Experiment gives MgZn3Te4 (alloy, F-43m) a band gap of 2.4 eV (UV-vis-NIR transmittance). According to vdW-DF-cx, MgZn₃Te₄ (P-4m2) has a calculated smallest direct gap of 1.588 eV.
According to LDA, Pb₂ScBiSn₂O₉ (Cmmm) has a calculated smallest direct gap of 2.025 eV.
According to LDA (VWN), BeCdGeO4 (I-4) has a calculated smallest direct gap of 2.635 eV.
As measured, SrCuSF (P4/nmm) has a band gap of 3.1 eV. At the HSE06 level, SrCuSF (P4/nmm) shows a calculated smallest direct gap of 3.072 eV.
According to HSE06, Li₆UO₆ (hexalithium uranate) (R-3m) ((0001) plane strained biaxially by +2%) has a calculated smallest direct gap of 4.051 eV.
Experimentally, unstrained As2O3 (monoclinic, P21/c) has a band gap of 4.0 eV. According to HSE06+D3, As₂O₃ (arsenic(III) oxide) (R3m) (under uniaxial strain of -3% in the [1-100] direction) has a calculated smallest direct gap of 4.735 eV, a hole mass (harmonic mean over directions) of 1.225 m_e, an energy relative to the unstrained cell of 6.990 meV/atom and a uniaxial stress, positive in tension of -3.871 GPa.
According to HSE06, TlNbOBr₄ (C2) ((010) plane strained biaxially by +0.8%) has a calculated smallest direct gap of 2.150 eV.
According to HSE06+D3, SiSSe (Ima2) has a calculated smallest direct gap of 3.813 eV and a hole mass (harmonic mean over directions) of 1.772 m_e.
According to HSE06, Al₄CO₄ (aluminum tetraoxycarbide) (Cmc2₁) (under uniaxial strain of +1% in the [100] direction, other dimensions fixed) has a calculated smallest direct gap of 5.245 eV, a median energy of the optical transitions of 10.81 eV, an energy relative to the unstrained cell of 1.055 meV/atom and a uniaxial stress, positive in tension of 2.974 GPa.
According to r2SCAN+rVV10, Ti₂SnS₆ (P-3m1) has a calculated smallest direct gap of 0.757 eV.
As measured, unstrained V2O5 (Pmmn) has a smallest direct gap of 2.3 eV (powder, diffuse reflectance). At the sX-LDA level, V₂O₅ (vanadium(V) oxide) (C2/c) (fixed Ta₂O₅ cell) shows a calculated smallest direct gap of 2.738 eV.
According to DD-r2SCANH, C₁₇H₁₀FN₃O₂ (P-1) (pressurized to 4.5 GPa) has a calculated smallest direct gap of 3.790 eV.
At the HSE06 level, LiAlW₂O₈ (P-3m1) shows a calculated smallest direct gap of 6.182 eV and a median energy of the optical transitions of 10.40 eV.
At the TPSSh level, Mg₂PbZnTe₄ (Pm) (under uniaxial strain of +1.5% in the [100] direction, other dimensions fixed) shows a calculated smallest direct gap of 2.063 eV and a median energy of the optical transitions of 4.673 eV.
According to TASK, Cu₃AgCd₂Si₂Se₄Te₄ (C2) has a calculated smallest direct gap of 1.052 eV.
According to HSE06, Mo₃WO₁₂ (Cm) ((001) plane strained biaxially by +3%) has a calculated smallest direct gap of 3.443 eV.